DFT results

BaPtZn3 (Pm-3m) was studied in r²SCAN, where its Poisson's ratio (Voigt–Reuss–Hill average) equals 0.320.

Within PET-MAD-S 1.6 (machine-learned potential), cubic cesium lead bromide (Pm-3m) (+0.5% strain applied along the [110] axis) is found to have an energy difference ΔE with respect to the unstrained lattice of 0.051 meV atom⁻¹ and a uniaxial tensile stress (negative in compression) of 0.080 GPa.

tetramanganese nitride (Pm-3m) (+3% biaxial (110) strain at constant perpendicular cell length) was studied in HSE06, where its net spin moment equals 2.8 Bohr magnetons per atom. In experiments on unstrained Mn4N (Pm-3m), the saturation moment per atom is 0.192 μB (0 K).

Ni3In2Te2 (C2/m) (+1.5% biaxial strain in the (100) plane, other dimensions held) was studied in r²SCAN, where its density of states within about 0.2 eV of the Fermi energy equals 0.473 states/eV per atom, its energy difference ΔE with respect to the unstrained lattice equals 4.590 meV atom⁻¹ and its average in-plane stress (tensile positive) equals 2.583 GPa.

Within LDA, 3R-molybdenum diselenide (R3m) (-2% strain applied along the [0001] axis) is found to have a calculated E<sub>gap</sub> of 0.8 eV. As measured, MoSe2 (R3m) has an optical gap of 1.54 eV (nanostructure, 1 layer, photoluminescence).

Cs<sub>5</sub>AuO<sub>2</sub>Te (P4/mmm) (+0.75% strain applied along the [001] axis) was studied in PBEsol (remark: doubtful), where its m<sub>e</sub>* equals 0.56 m0.

Li<sub>2</sub>HgGeS<sub>2</sub>Se<sub>2</sub> (Fmm2) (under biaxial strain of +2% in the (001) plane) was studied in r²SCAN, where its volume equals 23 Å³ per atom.

Within r²SCAN, BaScB<sub>2</sub>O<sub>6</sub> (R-3) (+1% strain applied along the [1-100] axis) is found to have a volume of 13 Å³ per atom.